Computed values

MACE-MPA-0+D3(BJ) (machine-learned potential) gives orthorhombic SrBaSb$_{2}$O$_{4}$Cl$_{2}$ (space group Amm2) a V/N of 19.9 A^3/atom.
PET-OMat-S (machine-learned potential) gives orthorhombic InNa$_{3}$P$_{2}$ (space group Ibam) (under biaxial strain of -1% in the (001) plane) a V/N of 25.3 A^3/atom. As measured, unstrained InNa3P2 (P21/c) has a volume of 22.15 Å³/atom (diffraction).